Calculated properties

At the r²SCAN level, intermetallic NpAl3 in Pm-3m shows a magnetic moment per atom of 0.00 Bohr magnetons per atom.
According to PBE, osmium platinum boride (OsPt2B2) in P6_3/mmc has a magnetic moment per atom of 0.00 Bohr magnetons per atom.
At the PBE level, CsCaBiF6 in P21/m shows a calculated band gap of 4.76 eV.
At the VASP (PBEsol) level, H in Cu–100 ppm Ti at 240 °C shows an activation energy for migration of 0.410 eV, a trap binding energy of 0.100 eV, a log₁₀ of the apparent Sieverts' constant KS in mol/(m³·√Pa) of -3.14 and a log₁₀ Φ (Φ in mol·m⁻¹·s⁻¹·Pa^−0.5) of -13.45.
At the HSE06 level, KTeF5 in Pnma shows a calculated lowest direct bandgap of 7.00 eV and a calculated energy gap including spin-orbit interaction of 6.81 eV.
At the PBE with harmonic transition-state theory and trapping level, hydrogen at 130 °C in palladium with 1000 vacancies per million lattice sites shows a log₁₀ Φ (Φ in mol·m⁻¹·s⁻¹·Pa^−0.5) of -7.884.
According to r²SCAN, Heusler MgPd2In (110) has an E_surf of 1.11 J/m^2.
At the HSE06+D3 level, CdAl2PoTe3 in Cm shows a calculated lowest direct bandgap of 1.89 eV, a calculated density of 5.79 g cm⁻³ and an energy above the lowest-energy combination of other phases of 13 meV/atom.
According to r²SCAN, Pd6Ge2P in P-6 has an enthalpy of formation of -0.51 eV per atom.
At the r2SCAN+rVV10 level, cerium thorium oxide (CeThO4) in R-3m shows an atomic volume of 13.9 Å³ per atom.
At the DFT code (PBEsol) level, SiO2 (α-quartz) + 1 N + 3 O (net charge −1, structure no. 780578) shows an energy relative to the starting structure of -1.86 eV.
At the r²SCAN level, intermetallic Sr2PdAu in P2_1/m shows a magnetic moment per atom of 0.00 Bohr magnetons per atom.
According to VASP (PBEsol), SnSe (dopant: Li, doping density: 10^19/cm³, growth: 500 °C at anion share 1) has a log₁₀ of the valence-band hole concentration in cm⁻³ of 20.11, an acceptor ionisation energy of 0.00087 eV, a log₁₀ solid solubility (cm⁻³) of 20.44 and a dopant chemical potential relative to saturation of -0.311 eV.
Experiment gives CuSe3I (R-3m) a volume of 27.06 Å³/atom (diffraction). At the r2SCAN+rVV10 level, CuSe3I in Pmna shows an atomic volume of 26.6 Å³ per atom.
At the PBE level, a +1.5% strained surface of H2N–Si–NH–Si–OCH3 dimers shows a strain plus steric repulsion energy of -0.03 eV per dimer and an IP of 3.50 eV.
According to Serenity (CCSD(T)-in-PBE projector embedding), CH3SH at a Ge dimer site on +1%-strained Ge(100) has an Eb (intact molecule) of 0.899 eV, a H-shift barrier of 0.209 eV, a dissociative binding energy of 2.62 eV and an energy gain from molecular to dissociative adsorption of 1.72 eV.
At the r²SCAN level, intermetallic Ho5Ir3 in P6_3/mcm shows an enthalpy of formation of -0.89 eV per atom.
According to r²SCAN, the (111) surface of Re3As7 in Im-3m has an E_surf of 0.98 J/m^2.
According to r²SCAN, intermetallic Ca5Bi3 in P6_3/mcm has a largest atomic magnetic moment of 0.07 Bohr magnetons, a magnetization of 0.04 T and a magnitude of the spin polarization at the Fermi level of 18 %.
At the VASP (PBEsol, Makov-Payne) level, threefold vacancy beside Sn in HfO2 at Δμ(O) = −4 eV shows a thermal ionization energy of the first trapped electron of 1.80 eV, an optical trap energy of the first electron of 3.15 eV and a binding energy E_bind of 0.393 eV.
According to VASP (HSE06 on PBE+U geometries), Ca in a 10 nm thick Ga18In18N36 layer has a trap energy ET − EV of 0.5262 eV, a nonradiative electron capture barrier of 0.221 eV and a log10 of the nonradiative SRH lifetime of -6.94 s.
According to r²SCAN, SiC: 4H-SiC with 2 Al, 1 C and 1 N added, and 2 Si removed, in charge state −2, structure 881bb1 has an energy relative to the starting structure of -1.40 eV.
At the r²SCAN level, barium chromium beryllium phosphide (BaCrBeP2) in I-4m2 shows a calculated density of 4.39 g cm⁻³, an energy above the lowest-energy combination of other phases of 73 meV/atom, an E_coh of 4.00 eV per atom and an electronic DOS g(EF) of 0.35 per eV per atom.
According to our DFT code (r2SCAN), MoTe2 doped to 10^20.35 cm⁻³ with niobium, grown at 800 °C in 10^−4 bar of hydrogen with the anion chemical potential a fraction 0.6 of the way from the anion-poor to the anion-rich limit, and subsequently annealed at 675 °C has a log₁₀ of the valence-band hole concentration in cm⁻³ of 20.35, an acceptor ionisation energy of 0.0649 eV, a log₁₀ solid solubility (cm⁻³) of 21.07 and a dopant chemical potential relative to saturation of -0.329 eV.